Simulation summary

[DFT (PBE)] NiMo3 [R-3m]: atomic volume = 14.7 Å3/atom
[DFT (PBE)] Nb6TaN7 [P-6m2, No. 187]: atomic volume = 10.9 Å3/atom
[PET-MAD-S 1.6 (machine-learned potential)] NbW [P21/m], at 12 GPa: H − H(Cmmm) = 7.550 meV/atom
[DFT-LDA] GeV3C3Sn [P3m1, No. 156] (remark: doubtful: it includes the strain energy of another functional's geometry): heat of formation = 0.30 eV/atom
[r2SCAN meta-GGA] B3P2As [I-4m2], +1% uniaxial strain along [100]: lowest optical-branch frequency at the BZ center (negative for an imaginary mode) = 220.4 cm-1
[DFT (PBE)] Mn2ZrTiO6 [R3]: heat of formation = -2.44 eV/atom
[r2SCAN meta-GGA] Ni4CoSi10 [C2/m, No. 12] (remark: doubtful: it includes the strain energy of another functional's geometry): heat of formation = -0.39 eV/atom
[r2SCAN+D4] antimony tritelluride (Sb2Te3) [R-3m, No. 166], (0001) biaxial strain, ε = +2%: E(ε) − E(0) = 5.769 meV/atom, mean biaxial stress (tension positive) = 1.388 GPa
[DFT-LDA] ZnMg3O4 [Pm-3m, No. 221], pressurized to 5 GPa: static dielectric constant κ = 11.4
[PET-MAD-S 1.6 (machine-learned potential)] La4N3F3 [P2/m, No. 10], (001) biaxial strain, ε = -4.5%: E(ε) − E(0) = 29.45 meV/atom, mean biaxial stress (tension positive) = -5.956 GPa
[MACE-MPA-0 (machine-learned potential)] AuNiSn2 [P-6m2], -3.6% biaxial strain in the (0001) plane: E(ε) − E(0) = 19.38 meV/atom, mean biaxial stress (tension positive) = -3.871 GPa
[rVV10] Al3B4N7 [Cm, No. 8]: heat of formation = -0.98 eV/atom
[HSE06 hybrid DFT] SnSiO4 [P-6m2, No. 187]: calculated band gap E_g = 4.87 eV
[LDA+SOC] Si2CGe [P3m1]: DOS within ~0.2 eV of E_F = 0.247 states/eV per atom
[HSE06@PBE] SnSiC2 [P3m1]: calculated band gap E_g = 2.50 eV
[DFT (PBEsol)] NaLiHfMoO6 [R3]: static dielectric constant κ = 41.8
[PET-MAD-S 1.6 (machine-learned potential)] GeSiO4 [Cc]: atomic volume = 15.5 Å3/atom
[rev-vdW-DF2] WNbSe2Te2 [P3m1, No. 156], uniaxial strain ε = +2.4% along [1-100]: cell parameter a = 3.547 Å, c-axis length = 13.35 Å, ρ = 7.994 g/cm3, ⟨d_NN⟩ = 2.644 Å, smallest first-neighbour distance of tellurium = 2.739 Å, maximum first-shell bond length around tellurium = 2.812 Å
[SevenNet-0 (machine-learned potential)] GeSi7C8 [Cm, No. 8]: heat of formation = -0.19 eV/atom
[DFT-LDA] carbon dioxide (CO2) [P3_121, No. 152]: atomic volume = 7.0 Å3/atom; vs lab value: CO2 (Pa-3): volume = 14.82 Å³/atom (150 K, diffraction)
[TPSS] Zr3Si3N8 [R3]: average electron effective mass = 0.94 m₀
[r2SCAN meta-GGA] rock-salt scandium mononitride: Voigt–Reuss–Hill shear modulus = 168.4 GPa, modulus of elasticity (Hill average) = 400.0 GPa, second-order elastic constant C11 = 419.3 GPa, second-order elastic constant C12 = 110.4 GPa, second-order elastic constant C44 = 178.5 GPa
[rev-vdW-DF2] SbBN2 [P-3m1]: cell parameter a = 2.861 Å, c-axis length = 15.85 Å, ρ = 4.747 g/cm3, ⟨d_NN⟩ = 1.843 Å
[WC] o-hafnium dioxide [Pca2_1, No. 29], +2.4% equibiaxial strain in (010), other strain components zero: calculated band gap E_g = 4.25 eV; vs lab value: unstrained HfO2 (phase not stated): band gap = 5.65 eV (indirect)